Q: What does GGA-PBEsol give for cubic Ag3CuI4 (P-43m, #215)?
A: The direction-averaged hole mass m_h (harmonic mean) is 0.382 m_0, the G_Hill is 8.08 GPa, the Young's modulus E in the Hill approximation is 22.61 GPa, the highest Γ-point phonon frequency of the simulation cell is 139.4 cm⁻¹, the energy of mixing ΔE_mix (reference states: CuI and AgI, both in space group F-43m) is 4.892 meV per atom and the ν (Hill average) is 0.399.

Task: estimate the GLLB-SC result for AgNO3 (R-3c) (on the lattice of NaNO3).
Answer: direction-averaged hole mass m_h (harmonic mean) 2.023 m_0

Task: estimate the GGA-PBEsol result for cubic Al2RuTi (F-43m, #216).
Answer: direction-averaged hole mass m_h (harmonic mean) 0.616 m_0, G_Hill 56.26 GPa, Young's modulus E in the Hill approximation 152.2 GPa and ν (Hill average) 0.353

Task: estimate the GGA-PBEsol result for tetragonal Al2InP2Sb (I-4m2, #119).
Answer: direction-averaged hole mass m_h (harmonic mean) 0.207 m_0, G_Hill 34.78 GPa, Young's modulus E in the Hill approximation 89.01 GPa, elastic stiffness coefficient c11 121.6 GPa and elastic stiffness coefficient c12 28.97 GPa

Q: What does GGA-PBEsol give for tetragonal HgCs2O2 (I4/mmm, #139) (remark: doubtful)?
A: The direction-averaged hole mass m_h (harmonic mean) is 1.685 m_0.

Task: estimate the mBJ result for rhombohedral NaNCO (R3m, #160).
Answer: direction-averaged hole mass m_h (harmonic mean) 3.056 m_0

Q: What does r²SCAN give for dolomite MgCaC2O6 (remark: doubtful)?
A: The direction-averaged hole mass m_h (harmonic mean) is 4.113 m_0.

Q: What does r2SCAN+D3(BJ) give for zinc-blende ZnSe (F-43m, #216) (-1.5% isotropic strain within the (001) plane)?
A: The direction-averaged hole mass m_h (harmonic mean) is 0.281 m_0, the E_strained − E_unstrained is 2.689 meV per atom and the average in-plane stress (tensile positive) is -1.314 GPa.
When unstrained ZnSe (zincblende, F-43m) is measured, the hole mass is 0.6 m_e.

Q: What does mBJ give for 3C-SiC (F-43m) (+2% uniaxial strain along [001])?
A: The direction-averaged hole mass m_h (harmonic mean) is 0.505 m_0.
In the lab, unstrained SiC (3C, F-43m) shows a hole mass of 0.45 m_e.

Q: What does GGA-PBEsol give for zircon-type hafnium(IV) silicate?
A: The direction-averaged hole mass m_h (harmonic mean) is 2.322 m_0, the G_Hill is 111.0 GPa, the Young's modulus E in the Hill approximation is 287.7 GPa, the elastic stiffness coefficient c11 is 441.3 GPa and the elastic stiffness coefficient c12 is 73.41 GPa.
As measured, it has a Young's modulus of 297 GPa (powder, nanoindentation).

Task: estimate the GGA-PBE result for trigonal GaYScN3 (P3m1, #156).
Answer: direction-averaged hole mass m_h (harmonic mean) 0.636 m_0

Q: What does GGA-PBE give for tetragonal BGaP2 (P-4m2, #115)?
A: The direction-averaged hole mass m_h (harmonic mean) is 0.244 m_0.

Q: What does GGA-PBEsol give for rhombohedral AlGaN2 (R3m, #160) (+1.6% isotropic strain within the (0001) plane)?
A: The direction-averaged hole mass m_h (harmonic mean) is 0.471 m_0, the G_Hill is 109.9 GPa, the Young's modulus E in the Hill approximation is 272.8 GPa, the elastic stiffness coefficient c11 is 351.2 GPa and the elastic stiffness coefficient c12 is 96.25 GPa.

Task: estimate the r²SCAN result for zinc-blende boron monophosphide (F-43m, #216) (+1.2% isotropic strain within the (001) plane).
Answer: direction-averaged hole mass m_h (harmonic mean) 0.246 m_0

Task: estimate the GGA-PBEsol result for rhombohedral B2AsSb (R3m, #160) (uniaxial [0001] strain of -3%).
Answer: direction-averaged hole mass m_h (harmonic mean) 0.223 m_0, G_Hill 103.7 GPa, Young's modulus E in the Hill approximation 245.8 GPa, elastic stiffness coefficient c11 266.1 GPa and elastic stiffness coefficient c12 55.92 GPa

Q: What does LAK give for zinc-blende CdTe (F-43m)?
A: The direction-averaged hole mass m_h (harmonic mean) is 0.213 m_0.
As measured, it has a hole mass of 0.72 mₑ (of the heavy hole).

Task: estimate the GGA-PBEsol result for rhombohedral zinc germanium dinitride (R-3m, #166) (+2.4% biaxial strain in (0001), no Poisson relaxation).
Answer: direction-averaged hole mass m_h (harmonic mean) 0.639 m_0, E_strained − E_unstrained 16.98 meV per atom and average in-plane stress (tensile positive) 12.17 GPa

Q: What does LDA give for trigonal AlYN2 (P3m1, #156) (+2% isotropic strain within the (0001) plane) (remark: doubtful)?
A: The direction-averaged hole mass m_h (harmonic mean) is 2.240 m_0.

Task: estimate the AM05 result for trigonal GaBNP (P3m1, #156).
Answer: direction-averaged hole mass m_h (harmonic mean) 0.395 m_0

Task: estimate the GGA-PBEsol result for zinc-blende beryllium monosulfide (+2.4% strain along [111], no Poisson relaxation).
Answer: direction-averaged hole mass m_h (harmonic mean) 0.461 m_0, E_strained − E_unstrained 4.700 meV per atom and longitudinal stress in uniaxial tension (+) or compression (−) 4.689 GPa

Q: What does RPBE give for rhombohedral perovskite potassium metaniobate (remark: doubtful)?
A: The direction-averaged hole mass m_h (harmonic mean) is 1.834 m_0.

Task: estimate the r2SCAN+rVV10 result for rhombohedral YLiSe2 (R-3m, #166).
Answer: direction-averaged hole mass m_h (harmonic mean) 0.675 m_0

Task: estimate the LDA result for cubic Ca4Te3S (Pm-3m, #221).
Answer: direction-averaged hole mass m_h (harmonic mean) 0.309 m_0

Q: What does GGA-PBEsol give for tetragonal InScN2 (P4/mmm, #123) (remark: doubtful)?
A: The direction-averaged hole mass m_h (harmonic mean) is 0.506 m_0.